According to PBEsol, trigonal Cd2HgS2Se (P3m1) (ε_biax = -2.4% in the (0001) plane) has a cell length a of 4.091 angstrom, a unit-cell edge length c of 10.50 angstrom, a ρ of 6.204 g/cc, a mean nearest-neighbour distance of 2.524 angstrom, a minimum distance from S to its nearest neighbors of 2.498 angstrom and a longest S–neighbour distance in the first coordination sphere of 2.540 angstrom.
According to PET-OMat-S+D3(BJ) (machine-learned potential), cubic O6Sr2TiZr (Fm-3m) (ε_biax = +1% in the (111) plane) has a mean atomic volume of 13.3 Å³/atom.
At the r²SCAN level, a two-dimensional structure of PbSb2Te4 shows an average in-plane Young's modulus of the sheet of 78.50 N/m.
According to MACE-MPA-0 (machine-learned potential), orthorhombic CrTa (Cmmm) has a Voigt–Reuss–Hill shear modulus of 92.10 GPa, a modulus of elasticity (Hill average) of 244.9 GPa, a νH of 0.330, a longitudinal wave speed cL in a polycrystal of 5.303 km s⁻¹, an aggregate shear-wave velocity VS of 2.673 km s⁻¹ and a θD^el of 361.8 K.
According to PBEsol, monoclinic CoGaNa2O4 (C2/m) (remark: doubtful) has a computed band-gap energy of 1.07 eV.
According to revPBE, cubic trigermanium tetranitride (I-43d) (under an applied pressure of 6 GPa) has a computed lowest direct bandgap of 2.264 eV.
At the PBEsol level, Au2PdIn (P4/mmm) (-3% biaxial strain in the (001) plane) shows a (001) out-of-plane strain of 5.268 %.
According to PBE, Ag2CoBi (Fm-3m) (on the lattice of Ag2CoSn) (remark: doubtful) has a DOS within ~0.2 eV of EF of 1.172 states/eV per atom, a ⟨vF⟩ of 2.098 10⁵ m/s and a spin polarisation of the electronic states near the Fermi level of -77.35 %.
According to PBE, orthorhombic GeO4Sn (Pnc2) (remark: doubtful) has a hole conductivity effective mass (directional harmonic mean) of 2.203 mₑ.
At the HSE06 level, Li5PS4Cl2 (Amm2) (-0.75% uniaxial strain along [010]) shows a computed lowest direct bandgap of 4.018 eV.
At the HSE06 level, a sheet of CdBr2 shows a computed band-gap energy of 4.38 eV.
At the PBE level, tetragonal Ba2O6SnTi (P4/mmm) (ε_biax = -2% in the (001) plane) (remark: doubtful) shows an electron effective mass m* of 0.41 mₑ.
According to LDA, orthorhombic cobalt monoboride (Pnma) (ε_biax = -2.25% in the (001) plane) (remark: doubtful) has a DOS within ~0.2 eV of EF of 0.128 states/eV per atom.
At the LDA level, cubic AlCd2Mn (Fm-3m) shows a magnetic moment of 0.87 μ_B/atom.
According to PBEsol+D3, trigonal Ga4In4SSe7 (P3m1) ((0001) in-plane biaxial strain of +1.5%, no out-of-plane cell relaxation) has a computed lowest direct bandgap of 0.277 eV.
According to HSE06@PBE, a two-dimensional structure of BiSbSnTe4 (remark: doubtful: the step to a band edge, which was taken from another method's bands, may not hold here) has an ionization potential of 4.96 eV.
At the Stillinger-Weber (force field) level, trigonal HgSTeZn (P3m1) (ε_biax = +1.5% in the (0001) plane) shows a mean atomic volume of 27.1 Å³/atom.
According to optB88-vdW, Ta2O5 (Pmmn) has a computed lowest direct bandgap of 3.129 eV. Experimentally, Ta2O5 (Amm2) has a band gap of 4.0 eV (powder, diffuse reflectance).
According to PBE, Rb3Au3Sb2 (R-3m) (remark: doubtful) has an electron effective mass m* of 0.38 mₑ.
According to PBE, trigonal AsMnSbTi (P3m1) has a mean atomic volume of 18.9 Å³/atom.
According to PBE, tetragonal MoN2Ta (P4/mmm) has a DOS within ~0.2 eV of EF of 0.562 states/eV per atom.
At the PET-MAD-S 1.6 (machine-learned potential) level, hexagonal C3SiV4 (P6_3/mmc) (cell parameters taken from Nb4C3Si) (remark: without LO-TO splitting) shows a highest optical phonon frequency at Γ of 618 1/cm.
At the rigid-ion Morse (force field) level, manganese metagermanate ilmenite (uniaxial strain ∥ [0001]: +2%) shows a mean atomic volume of 10.7 Å³/atom. In experiments on unstrained MnGeO3 (Pbca), the volume is 12.20 Å³/atom (diffraction).
According to rSCAN, a sheet of MoSSe has an electron effective mass m* of 0.48 mₑ.